{"formula": "B1 LiCl", "case": "biaxially strained by +2% in the (001) plane", "xc": "r2SCAN meta-GGA", "lowest optical phonon at the zone centre (negative if imaginary) [cm⁻¹]": 144.8, "mean electronic relative permittivity": 2.794, "long-wavelength refractive index (mean over directions)": 1.672, "birefringence (extraordinary less ordinary index)": -0.005, "experiment": "unstrained LiCl (Fm-3m): electronic permittivity 2.78; unstrained LiCl (NaCl type, Fm-3m): refractive index 1.662 (at 589 nm, 291 K)"}
{"formula": "wurtzite AlN", "sg": "P6₃mc", "case": "at 12 gigapascals", "xc": "DFT-LDA", "hole mass (harmonic mean over directions) [m_e]": 0.691}